Computed values

RPBE run on W2MoGe2Si4 in Imm2, No. 44, V_W^× center, 27-atom cell finished: mean density of states in a window of roughly ±0.4 eV centred on E_F = 0.177 states/eV per atom
PBE run on PdNiGeSi, (010)-oriented film, about 12 Å thick (on the ordered crystal's own axes), with Pt for the outermost Ge finished: mean density of states in a window of roughly ±0.2 eV centred on E_F = 0.531 states/eV per atom
PBE+D3(BJ) run on Hf2ZrNb2S10 in Cm, No. 8, nanosheet, 2 layers (remark: doubtful) finished: mean density of states in a window of roughly ±0.2 eV centred on E_F = 0.336 states/eV per atom
PET-OMAD-S (machine-learned potential) run on ordered Sn0.5Ge0.5Te in Cm, No. 8, In_Sn center, 1 in 9 (remark: doubtful: the cells may differ in a second way, such as a distortion that only some of them made, so their differences needn't come from the stated change) finished: substitutional energy = 0.0 eV
PBE+rVV10L run on Sn3CGe2 in P3m1, (11-20) surface, 8.3 Å film finished: VBM depth below vacuum = 4.3 eV
PET-OMat-S (machine-learned potential) run on Co4HfZrSi4 in P4/mmm finished: K_0 = 179 GPa
PET-OMat-S+D3(BJ) (machine-learned potential) run on In4Se3S in P3m1 finished: K_0 = 27 GPa
LDA run on HfPtS2Se2 in Pm, No. 6, nanosheet, 2 layers (remark: doubtful: the gap is so narrow that the bands may be inverted) finished: harmonic mean of the directional hole effective masses = 0.286 m_e
PBE run on Ti3CN2 (10-10) surface in P-3m1, No. 164, 10.5 Å film finished: E_vac − E_F = 3.8 eV
HSE06@PBE run on Al2O3 in R-3 finished: computed largest eigenvalue gap in the neighborhood of the Fermi level = 7.746 eV, computed E_LUMO − E_HOMO = 7.746 eV; vs experiment: Al2O3 (R-3c): band gap 8.8 eV
PBEsol run on trigonal Te (0001) surface in P3121, No. 152, 5.9 Å film finished: computed E_g^dir = 0.980 eV; vs experiment: bulk Te (hexagonal, P3121): band gap 0.33 eV
PBEsol run on chalcopyrite AgGaSe2 in I-42d, (110) surface, 8.4 Å film finished: mean nearest-neighbour (NN) spacing = 2.432 Å, distance between the top and bottom atomic planes of the slab = 7.378 Å, min. internuclear distance = 2.325 Å
LDA run on CdO in F-43m, (110) surface, 14.2 Å film finished: electron affinity (EA) = 5.8 eV
SevenNet-l3i5 (machine-learned potential) run on ordered GaP0.5As0.25Sb0.25 in Amm2, No. 38, Ge_As center, 1 in 4 finished: substitutional energy = 0.6 eV
PBE run on NiO in Fm-3m, Bi substituting for Ni, 1 in 16 (remark: not the ground state) finished: mean density of states in a window of roughly ±0.4 eV centred on E_F = 0.489 states/eV per atom, near-E_F spin polarization = -29.92 %, net spin magnetisation per cell = 28.25 μB, maximum local spin moment = 1.536 μB
HSE06@PBE run on MgZnO2 in P3m1, neutral O vacancy (site 2 of 8), 48-atom cell finished: computed largest eigenvalue gap in the neighborhood of the Fermi level = 2.983 eV, computed E_LUMO − E_HOMO = 2.983 eV; vs experiment: Mg0.5Zn0.5O (alloy): band gap 4.5 eV (film)
PBEsol run on ordered NiGe0.5Si0.5 (100) surface in Pmn21, No. 31, 5.0 Å film finished: computed E_g = 0.0 eV
PBE0 run on GeTi3O8 in C222, No. 21, N_O center (site 1 of 3), 12.5% N finished: net spin magnetisation per cell = 1 μB, maximum local spin moment = 0.549 μB
WC run on Ta2NbIr in Fm-3m, No. 225 finished: mean density of states in a window of roughly ±0.2 eV centred on E_F = 0.456 states/eV per atom, mean magnitude of the group velocity on the Fermi surface = 3.521 10⁵ m/s
r2SCAN run on TiSi (010) surface in Cmmm, No. 65, 12.6 Å film finished: E_vac − E_F = 3.6 eV
PBEsol run on FeNiB (010) surface in Ima2, No. 46, 10.0 Å film finished: mean nearest-neighbour (NN) spacing = 2.038 Å, distance between the top and bottom atomic planes of the slab = 9.045 Å, min. internuclear distance = 1.886 Å
RPBE run on ordered Ge0.25Si0.75 in P21/m, No. 11 (remark: doubtful: it includes the strain energy of another functional's geometry) finished: ΔE_f = 0.0 eV per atom
HSE06@PBE run on BTaO4 in I41/amd, (110) surface, 8.8 Å film finished: VBM depth below vacuum = 9.2 eV
PBE run on Mg5Se2Te3 in C2/m, (100) surface, 4.6 Å film finished: VBM depth below vacuum = 5.3 eV